| Compound | Space group | Method | Result | experiment |
|---|---|---|---|---|
| SrYAl3O7 | Cmm2 | r²SCAN | refractive index for light polarized along the a axis 1.766; n (E ∥ b) 1.738; refractive index for light polarized along the c axis 1.747 | - |
| Ag2Al2TeS3 | No. 5 | r²SCAN | RI for light linearly polarised in the direction θ = 83° (from z), φ = 0° (from x) 2.384; RI for light linearly polarised in the direction θ = 7° (from z), φ = 180° (from x) 2.475 | - |
| lithium strontium orthosilicate | No. 152 | r²SCAN | n (E ⊥ c) 1.681; refractive index for light polarized along the c axis 1.686 | - |
| Sr2Al2SiO7 | No. 4 | r²SCAN | RI for light linearly polarised in the direction θ = 53° (from z), φ = 180° (from x) 1.674; n (E ∥ b) 1.675; RI for light linearly polarised in the direction θ = 37° (from z), φ = 0° (from x) 1.676 | - |
| 19H-silicon carbide | - | r²SCAN | n (E ⊥ c) 2.562; refractive index for light polarized along the c axis 2.606 | SiC (6-layer polytype, P63mc): refractive index = 2.65 (at 589.3 nm, in the basal plane); SiC (P63mc): refractive index = 2.6161 (along c, Cauchy fit to minimum-deviation data) |
| dehydrated natrolite (Na2Al2Si3O10) | No. 5 | r²SCAN | refractive index for light polarized along the c axis 1.548; RI for light linearly polarised in the direction θ = 46° (from z), φ = 0° (from x) 1.549; n (E ∥ b) 1.558 | - |